First-principles data

With PET-OMAD-S (machine-learned potential), we obtain for rock-salt SnSe (Fm-3m) a volume of 26.3 Å³/atom. When SnSe (Fm-3m) is measured, the volume is 27.27 Å³/atom (diffraction).

Calculations on rhombohedral Au1 K1 Na4 Sb2 (R-3m) with DFT (PBEsol) yield a volume of 28.7 Å³/atom.